At the DFT-PBEsol level, the (110) surface plane of MnCoSn2 (Fm-3m) (4.4 Å thick film) (remark: not the ground state) shows a mean nearest-neighbor separation of 2.705 angstrom, a slab thickness d between the centres of the outermost atoms of 2.809 angstrom and a shortest interatomic distance d_min of 2.681 angstrom. According to DFT-PBEsol, O substituting for N (site 1 of 6) in Ga2AlN3 (P3m1) (1 in 24) has an a-axis lattice constant of 3.165 angstrom, a cell parameter along the c axis of 15.43 angstrom, a mean dopant–neighbour distance over the 4 closest atoms of 1.990 angstrom and a relative change in volume per atom of 0.818 %. At the rev-vdW-DF2 level, a nanosheet of CoI2 (P-3m1) (N = 4 layers) shows a total magnetic moment per atom of 0.3 μ_B/atom. Experimentally, SnSe (orthorhombic (GeS-type, Pnma)) has an ionisation energy of 4.92 eV ((100) face, XPS secondary cut-off). According to rev-vdW-DF2, a sheet of α-SnSe (Pnma) (1 layer) has an ionisation energy of 4.5 eV.